DFT (r2SCAN) run on Ti₃GeO₈ (space group No. 21), neutral O monovacancy finished: ΔM_tot per vacancy = 0.00 μ_B
DFT (r2SCAN) run on RuCu2Zn5 (space group I4/mmm), (112) surface finished: γ_surf = 1.46 J/m^2
DD-r2SCANH with spin-orbit coupling run on zinc-blende ZnTe finished: Eg^dir − Eg (DD-r2SCANH) = 0.00 eV
DFT (r2SCAN) run on Lu₃NiRh₂ (space group No. 123) finished: calculated density = 11.99 g/cm^3, E_hull (compound itself excluded from the hull) = 20 meV atom⁻¹, energy of cohesion = 5.56 eV atom⁻¹, DOS at the Fermi level = 0.45 per eV per atom
r2SCAN+U run on Mn16SnSi15O48 (space group P1), (-111) surface finished: γ_surf = 0.86 J/m^2
DFT (r2SCAN) run on GdNiGa₂ (space group No. 65), (131) surface finished: E_vac − EF = 3.94 eV
r2SCAN+rVV10 run on cubic potassium tantalate finished: cell volume per atom = 12.6 Å³/atom [experiment: volume = 12.69 Å³/atom (298 K, diffraction)]
DFT (r2SCAN) run on zircon gadolinium vanadate finished: modulus of rigidity = 49 GPa, Young modulus = 130 GPa
hybrid DFT (HSE06) run on KPrSiSe4 (space group P21) (remark: 4f levels left out) finished: calculated electronic band gap = 3.02 eV
DFT (r2SCAN) run on Ti₂NiAl₃ (space group No. 123), (110) surface, without spin polarization finished: γ_surf = 1.86 J/m^2
DFT (r2SCAN) run on GaB₁₅As₈P₈ (space group No. 5), (001) surface finished: ionization potential = 4.78 eV
r2SCAN+rVV10 run on MgInGaTe₄ (space group No. 82), (101) surface finished: γ_surf = 0.49 J/m^2
DFT (r2SCAN) run on RbCaAs (space group P4/nmm) finished: formation energy = -1.04 eV atom⁻¹
RPA, on RPBE's structures run on L12 CoPt₃, (111) surface finished: E_ads(H) from the RPA = -0.49 eV
DFT (r2SCAN) run on Y₁₅CrO₁₆(O₂)₈ (space group No. 8) finished: formation energy = -3.12 eV atom⁻¹
DFT (r2SCAN) run on Ni₃₁Si (space group No. 139) finished: largest atom-resolved magnetic moment = 0.82 μ_B, magnetization = 0.74 T, unsigned degree of spin polarisation at EF = 75 %, energy advantage of parallel spin alignment over the best alternative arrangement = 29 meV per magnetic atom